Calculated properties

[GGA-PBEsol] CaSrZr2O6 (No. 123), at 20 GPa: calculated E_g^dir = 3.529 eV
[GGA-PBEsol] CdZn3Te4 (P3m1), -2.4% biaxial strain in the (0001) plane: CBM effective mass = 0.08 m₀
[GGA-PBE] Ca2CdZnS4 (No. 123): mass density = 3.759 g/cm3, ⟨d_NN⟩ = 2.772 Å, unit-cell parameter a = 5.544 Å, cell parameter along the c axis = 5.550 Å, average nearest-neighbor distance at the 6-coordinate S site = 2.773 Å
[PET-OMAD-S (machine-learned potential)] Hg2Mg2S3Se (No. 156): Hill-averaged shear modulus G_H = 14.34 GPa, isotropic Young's modulus in the Voigt–Reuss–Hill (VRH) scheme = 39.51 GPa, second-order elastic constant C11 = 76.01 GPa, second-order elastic constant C12 = 49.81 GPa, second-order elastic constant C13 = 38.15 GPa, second-order elastic constant C33 = 81.36 GPa
[GFN1-xTB (tight binding)] 4H-Ge (No. 194): compression modulus = 70 GPa [lab value: Ge (phase not stated): bulk modulus 76.5 GPa (single crystal, 77.2 K, from single-crystal elastic constants)]
[LAK] Mg2SnSiN4 (No. 7): CBM effective mass = 0.29 m₀
[GGA-PBEsol] MgZn5O6 (No. 146), (10-10) biaxial strain, ε_∥ = +3%, ε_⊥ = 0: m_h* (harmonic average over directions) = 0.513 m₀, energy relative to the unstrained structure = 18.77 meV/atom, mean in-plane stress (negative in compression) = 8.286 GPa
[GGA-PBE] Mo (Im-3m): density of states N(E) averaged over approximately E_F ± 0.2 eV = 0.636 states/eV per atom, Hill-averaged shear modulus G_H = 117.5 GPa, isotropic Young's modulus in the Voigt–Reuss–Hill (VRH) scheme = 305.8 GPa, second-order elastic constant C11 = 454.1 GPa, second-order elastic constant C12 = 158.5 GPa, second-order elastic constant C44 = 100.7 GPa [lab value: shear modulus 122.9 GPa (300 K, Hill average from single-crystal stiffnesses), Young's modulus 320 GPa (fiber), C11 463.7 GPa (bcc, 298 K), C12 176 GPa (bcc, single crystal, 298 K), C44 109 GPa (body-centered cubic, quoted earlier experiment)]
[LDA] CaGeF4 (No. 129) (remark: doubtful: it includes the strain energy of another functional's geometry): formation enthalpy = -3.12 eV atom⁻¹
[GGA-PBEsol] MnWO4 (No. 13), spin polarisation off: unit-cell parameter a = 4.506 Å, cell parameter along the b axis = 5.481 Å, cell parameter along the c axis = 4.746 Å, mass density = 8.578 g/cm3, ⟨d_NN⟩ = 1.902 Å [lab value: MnWO4 (P2/c): a = 4.824, b = 5.75, c = 4.99 Å (on the paper's own axes); MnWO4 (huebnerite, P2/c): density 7.15 g/cm³]
[MACE-MPA-0 (machine-learned potential)] AlInGa2O6 (No. 146): compression modulus = 184 GPa
[r²SCAN] ordered MoSi0.5Ge1.5 (No. 6), at 10 GPa: V/N = 14.6 Å³/atom
[WC] NaLiMg2F6 (No. 38), +2% (100) biaxial strain: calculated E_g^dir = 6.888 eV
[revTPSS] TlAl2CAs (No. 99), +2% (001) biaxial strain: V/N = 20.9 Å³/atom
[GGA-PBEsol] SnSi5C2Ge4 (No. 8), +0.8% [100] uniaxial strain: density of states N(E) averaged over approximately E_F ± 0.4 eV = 0.075 states/eV per atom
[GGA-PBE] Ru6BSi2 (No. 189): V/N = 12.6 Å³/atom
[GGA-PBEsol] ordered Sn0.5Ge0.5O2 (No. 65), [010], [001] shear strain component = +0.75%: energy relative to the unstrained structure = 0.136 meV/atom, shear stress = 0.516 GPa
[LDA] RuO2 (P42/mnm): formation enthalpy = -1.60 eV atom⁻¹ [lab value: formation enthalpy -1.05 eV/atom (298 K)]
[GGA-PBEsol] ordered Sn0.25Si0.25Ge0.5 (No. 156): formation enthalpy = 0.09 eV atom⁻¹
[LAK] Fe5B2P (I4/mcm): density of states N(E) averaged over approximately E_F ± 0.4 eV = 0.492 states/eV per atom, spin polarization near the Fermi level = -46.46 %, highest spin magnetic moment among all atomic sites = 2.592 μ_B [lab value: ordered moment 1.73 μB (tetragonal, for Fe, magnetization)]
[GGA-PBEsol] MgGa2GeN4 (No. 25), -2% (001) biaxial strain: unit-cell parameter a = 3.121 Å, cell parameter along the b axis = 6.354 Å, cell parameter along the c axis = 4.609 Å, mass density = 5.313 g/cm3, ⟨d_NN⟩ = 1.877 Å, min. N–1NN distance = 1.835 Å
[r²SCAN] Bi2RuAlO6 (No. 148): density of states N(E) averaged over approximately E_F ± 0.2 eV = 0.414 states/eV per atom, spin polarization near the Fermi level = -99.93 %, highest spin magnetic moment among all atomic sites = 0.750 μ_B
[GGA-PBE] VNBr (No. 65): V/N = 15.3 Å³/atom
[HSE06@PBE] InNbO2Te2 (No. 4), -1% [001] uniaxial strain: calculated E_g = 1.02 eV